Simulation summary

| Compound | Symmetry | System | Method | Remark | ω_max(Γ) [cm-1] | expt. |
|---|---|---|---|---|---|---|
| In2GaAlSe6 | R3 | - | SevenNet-l3i5 (machine-learned potential) | without LO-TO splitting | 239 | - |
| Nb3VC2 | P3m1 | +2.4% shear strain between [0001] and [11-20] | GGA-PBE | without LO-TO splitting | 633 | - |
| rutile-type zirconia | P42/mnm | ε_biax = +1% in the (001) plane, all other strains zero | GGA-PBEsol | without LO-TO splitting | 745 | unstrained ZrO2 (monoclinic, P21/c): highest zone-centre phonon 753 cm⁻¹ (powder, Raman spectroscopy) |
| Ce2ZrO6 | P-3m1 | +0.8% (0001) biaxial strain | GGA-PBE | without LO-TO splitting | 543 | - |
| SiGe | P3m1 | at 2 GPa | GFN1-xTB (tight binding) | without LO-TO splitting | 458 | Si0.5Ge0.5 (diamond-type random alloy, Fd-3m): highest zone-centre phonon 490 cm⁻¹ (film, 300 K, Raman scattering) |
| Pb3ZrTi2O9 | Cmm2 | - | GGA-PBE | without LO-TO splitting | 751 | - |
| ZrSiO4 | F-43m | - | GGA-PBE | without LO-TO splitting | 1032 | ZrSiO4 (zircon, tetragonal, I41/amd): highest zone-centre phonon 1008 cm⁻¹ (Raman spectroscopy) |
| NaCu3O2 | R-3m | at 10 GPa | GGA-PBEsol | without LO-TO splitting | 746 | - |
| B2NP | R3m | +2% biaxial strain in the (0001) plane | GGA-PBE | without LO-TO splitting | 962 | - |
| NbTiCSi | P4/mmm | - | MACE-MPA-0 (machine-learned potential) | without LO-TO splitting | 440 | - |
| ordered GaTe0.5Se0.5 | P-6m2 | - | MACE-MPA-0+D3(BJ) (machine-learned potential) | without LO-TO splitting | 267 | - |
| 4H-germanium | - | -3% (10-10) biaxial strain | GFN1-xTB (tight binding) | without LO-TO splitting | 252 | unstrained Ge (Fd-3m): highest zone-centre phonon 301 cm⁻¹ (Raman spectroscopy) |
| Bi2Te2Se | - | 2D slab, ε_biax = +1.6% in plane | GGA-PBEsol | without LO-TO splitting | 154 | - |
| MnFe2Ni3 | P4/mmm | - | MEAM (force field) | without LO-TO splitting | 267 | - |
| YAlN2 | P3m1 | - | PET-OMat-S (machine-learned potential) | without LO-TO splitting | 737 | - |
| P4As | I4/mmm | - | MACE-MPA-0 (machine-learned potential) | without LO-TO splitting | 347 | - |